Calculated properties

Compound & Space group & System & Method & Remark & Result & experiment \\
\hline
MgZn2O3 & Cm & +1% uniaxial strain along [010] & PBE & - & hole conductivity effective mass (directional harmonic mean) 0.695 m_e; E(ε) − E(0) 0.428 meV/atom; tension-positive uniaxial stress 1.199 GPa & - \\
YSc2N3 & Immm & - & rev-vdW-DF2 & - & atomic volume 12.5 Å³ per atom & - \\
tetragonal Pb2AlNbO6 (lead aluminum niobium oxide) & P4/mmm & ε_biax = +1.5% in the (001) plane & PBE & doubtful & m_e* 0.43 m_e & - \\
hexagonal intermetallic MgMn6Sn6 & P6/mmm & without spin polarization & PBE & doubtful: it includes the strain energy of another functional's geometry & energy referenced to the solution from a ferromagnetic initial guess 471.1 meV per Mn atom & - \\
brucite MgH2O2 & - & - & LDA & - & hole conductivity effective mass (directional harmonic mean) 1.206 m_e; Voigt–Reuss–Hill shear modulus 51.21 GPa; Hill-averaged Young's modulus 124.5 GPa; single-crystal elastic constant C11 185.8 GPa; single-crystal elastic constant C12 54.85 GPa & shear modulus 35.8 GPa (Brillouin elastic constants), C11 156.7 GPa (brucite, trigonal, single crystal, 300 K, Brillouin scattering), C12 44.4 GPa (brucite (CdI2-type, trigonal), single crystal, 300 K, Brillouin spectroscopy) \\
tetragonal Pb4SnSe5 (lead tin selenide) & I4/mmm & +2% biaxial strain in (001), no Poisson relaxation & RPBE & - & E(ε) − E(0) 8.308 meV/atom; average in-plane stress (σ_xx + σ_yy)/2 (tensile > 0) 1.973 GPa & - \\
GeS2 & P42/nmc & -1.5% biaxial strain in the (001) plane & PBE+D3(BJ) & without LO-TO splitting & highest Γ-point phonon frequency 460 cm-1 & - \\
monoclinic TaNbC2 (tantalum niobium carbide) & Cm & -4.5% [100] uniaxial strain & PBE & - & atomic volume 11.0 Å³ per atom & - \\